Simulation summary

Q: What does PET-OMat-S (machine-learned potential) give for Co3Ga2Ge2 (space group Immm) (remark: without LO-TO splitting)?
A: The ω_max(Γ) is 272 1/cm.

When Si0.75Ge0.25 (diamond-type random alloy, Fd-3m) is measured, the highest zone-centre phonon is 502 cm⁻¹ (film, 300 K, Raman scattering).
Q: What does LDA give for tetragonal GeSi3 (space group I-42d, #122) (+1.5% uniaxial strain along [100]) (remark: without LO-TO splitting)?
A: The ω_max(Γ) is 499 1/cm.

Task: estimate the PBEsol result for Al4NPAs2 (space group P-42m) (+2% biaxial strain in the (001) plane, other dimensions held) (remark: without LO-TO splitting).
Answer: ω_max(Γ) 465 1/cm

Task: estimate the HSE06 result for MgYIr2In2 (space group P-3m1) (remark: without LO-TO splitting).
Answer: ω_max(Γ) 257 1/cm

Q: What does PBEsol give for rhombohedral barium lanthanum tantalum oxide (Ba2LaTaO6) (space group R-3, #148) (+1.6% uniaxial strain along [1-100]) (remark: without LO-TO splitting)?
A: The ω_max(Γ) is 766 1/cm.

Q: What does r2SCAN give for L12 Mn3Ge (space group Pm-3m, #221) (+2.4% uniaxial strain along [001]) (remark: without LO-TO splitting)?
A: The ω_max(Γ) is 264 1/cm.

Task: estimate the PBEsol result for GaGe2Sb (space group I-42d) (remark: without LO-TO splitting).
Answer: ω_max(Γ) 269 1/cm

Task: estimate the r2SCAN result for γ′-Ni3Ti (remark: without LO-TO splitting).
Answer: ω_max(Γ) 279 1/cm

Q: What does PBEsol give for trigonal TiHf2SiC4 (space group P3m1, #156) (remark: without LO-TO splitting)?
A: The ω_max(Γ) is 761 1/cm.

Task: estimate the r2SCAN result for trigonal SnPb5Se3Te3 (space group P3m1, #156) (remark: without LO-TO splitting).
Answer: ω_max(Γ) 141 1/cm

Task: estimate the PBEsol result for trigonal calcium indium vanadium fluoride (CaInVF6) (space group P312, #149) (-2.25% uniaxial strain along [0001]) (remark: doubtful: the cell isn't fully relaxed; without LO-TO splitting).
Answer: ω_max(Γ) 492 1/cm

Task: estimate the LDA result for orthorhombic sodium calcium chloride (Na2CaCl4) (space group Cmmm, #65) (remark: without LO-TO splitting).
Answer: ω_max(Γ) 282 1/cm

Task: estimate the HSE06 result for monoclinic intermetallic PdAu4Sn (space group C2/m, #12) (+2.25% biaxial strain in the (010) plane) (remark: without LO-TO splitting).
Answer: ω_max(Γ) 135 1/cm

Task: estimate the HSE12s result for cubic perovskite MoBaO3 (+1% uniaxial strain along [001]) (remark: without LO-TO splitting).
Answer: ω_max(Γ) 563 1/cm

Q: What does bond-order (force field) give for trigonal Cd3Se2Te (space group P3m1, #156) (+3% biaxial strain in the (0001) plane) (remark: without LO-TO splitting)?
A: The ω_max(Γ) is 210 1/cm.

Q: What does MACE-MPA-0+D3(BJ) (machine-learned potential) give for monoclinic InAlSi2S6 (space group Cm, #8) (+2.4% uniaxial strain along [100], other dimensions held) (remark: without LO-TO splitting)?
A: The ω_max(Γ) is 502 1/cm.

Task: estimate the HSE06 result for Li3Sn (space group Fm-3m) (at 3 GPa) (remark: without LO-TO splitting).
Answer: ω_max(Γ) 397 1/cm

Q: What does r2SCAN give for trigonal ZnBe3S3Se (space group P3m1, #156) (remark: without LO-TO splitting)?
A: The ω_max(Γ) is 629 1/cm.

Task: estimate the LDA result for orthorhombic GaCuSeTe (space group I212121, #24) (remark: without LO-TO splitting).
Answer: ω_max(Γ) 229 1/cm

Q: What does optB88-vdW give for orthorhombic RuOI2 (space group Immm, #71) (remark: without LO-TO splitting)?
A: The ω_max(Γ) is 707 1/cm.

Task: estimate the rVV10 result for rhombohedral Sb4SSe3Te2 (space group R3m, #160) (remark: without LO-TO splitting).
Answer: ω_max(Γ) 212 1/cm

Task: estimate the WC result for tetragonal intermetallic LaZn2Al2 (space group P4/mmm, #123) (remark: without LO-TO splitting).
Answer: ω_max(Γ) 323 1/cm

Task: estimate the PET-OMat-S+D3(BJ) (machine-learned potential) result for ZrTe2S6 (space group C2/m) (-2% biaxial strain in the (001) plane) (remark: without LO-TO splitting).
Answer: ω_max(Γ) 314 1/cm

Task: estimate the HSE06 result for Sr2RuGa (space group R3m) (-1.5% biaxial strain in the (0001) plane) (remark: without LO-TO splitting).
Answer: ω_max(Γ) 266 1/cm